First-principles data

## LaLuO3 in P-3m1
PBE results
unit-cell edge length a: 3.773 Å
unit-cell parameter c: 11.83 Å
crystallographic density D_x: 8.238 g/cc
average nearest-neighbor distance ⟨d_NN⟩: 2.325 Å
shortest bond length from La to its first coordination sphere: 2.304 Å
maximum distance from La to its first-shell neighbors: 2.703 Å

## MnFeCo6 in Fm-3m, no. 225, same cell size and shape as MnFePd6
r²SCAN results
net magnetic moment μ: 2.4 μ_B/atom

## Pt in Fm-3m, no. 225
PBE results
bulk modulus K: 250 GPa
measured: bulk modulus = 276 GPa (fcc, 298 K, annealed)

## delta-WN in P-6m2
MS2 results
atomic volume: 10 A^3/atom
measured: volume = 10.23 Å³/atom (diffraction)